Computed values

tetradymite-type Hf₂PTe₂ / r2SCAN+rVV10 / bulk modulus 45 GPa
hexagonal samarium(III) phosphate / r2SCAN+rVV10 / bulk modulus 110 GPa; vs experimental value: SmPO4 (P21/c): bulk modulus 127 GPa (polycrystal)
ErCu4Be (space group P-6m2) / r2SCAN meta-GGA / bulk modulus 124 GPa
α-dilanthanum trisulfide / r2SCAN+rVV10 / bulk modulus 77 GPa
GeCl (space group R3̄m, no. 166) / r2SCAN meta-GGA / bulk modulus 14 GPa
Mg₄TeSe₂S (space group Pmn2₁, no. 31) / r2SCAN meta-GGA / bulk modulus 48 GPa
Ca₂ZrO₃ (space group Immm, no. 71) / r2SCAN meta-GGA / bulk modulus 151 GPa
Fe₈Al (space group R3̄, no. 148) / r2SCAN meta-GGA / bulk modulus 164 GPa
Gd₂GeB₂O₈ (space group Pbcn, no. 60) / r2SCAN meta-GGA / bulk modulus 146 GPa
B20 CrGe (space group P213) / DFT (PBEsol) / bulk modulus 172 GPa
TlCuZrTe₃ (space group Cmcm, no. 63) / r2SCAN meta-GGA / bulk modulus 32 GPa
Ti2Si3 (space group Fmmm) / DFT (PBEsol) / bulk modulus 143 GPa
PdSiS₃ (space group C2/m, no. 12) / r2SCAN+rVV10 / bulk modulus 28 GPa
ordered Ta₀.₂₅Nb₀.₇₅Te₂ (space group P6̄m2, no. 187) / r2SCAN+rVV10 / bulk modulus 33 GPa
Tl₂Mg(CO₃)₂ (space group R3̄, no. 148) / r2SCAN+rVV10 / bulk modulus 30 GPa
CaIrGe₃ (space group I4mm, no. 107) / r2SCAN meta-GGA / bulk modulus 99 GPa